First-principles data

EuMgAl3 in I-4m2; r2SCAN; volume per atom 22.3 Å^3/atom
B20 manganese monosilicide in P2_13, cubic, at a pressure of 5 GPa; SevenNet-0 (machine-learned potential); volume per atom 11.3 Å^3/atom [experiment: MnSi (P213) at ambient pressure: volume = 11.82 Å³/atom (diffraction)]
Zn7S3Se4 in Imm2, -1% biaxial strain in the (001) plane; MACE-MPA-0+D3(BJ) (machine-learned potential); volume per atom 21.2 Å^3/atom
Al5GaP6 in P31m, trigonal; GFN1-xTB (tight binding); volume per atom 21.6 Å^3/atom
Al3Fe2RhHf3 in P-62m, hexagonal; MACE-MPA-0 (machine-learned potential); volume per atom 16.0 Å^3/atom
ordered Ga0.75Al0.25Sb in Amm2, orthorhombic; r2SCAN; volume per atom 29.0 Å^3/atom
carbon dioxide in R-3m, rhombohedral, at a pressure of 1 GPa; LDA; volume per atom 11.3 Å^3/atom [experiment: CO2 (Pa-3) at ambient pressure: volume = 14.82 Å³/atom (150 K, diffraction)]
V5Mo4 in P-3m1; r2SCAN+SOC; volume per atom 14.2 Å^3/atom
VMnCoS4 in Cm, monoclinic, parallel magnetic moments; PBEsol; volume per atom 13.3 Å^3/atom
ordered HfSSe0.75Te0.25 in P3m1, trigonal; rev-vdW-DF2; volume per atom 24.1 Å^3/atom
Gd3SbO3 in C2/m; r2SCAN (remark: not the ground state); volume per atom 19.3 Å^3/atom [experiment: volume = 19.30 Å³/atom (293 K, diffraction)]
BiAuTe in C2/c, monoclinic; HSE12; volume per atom 29.6 Å^3/atom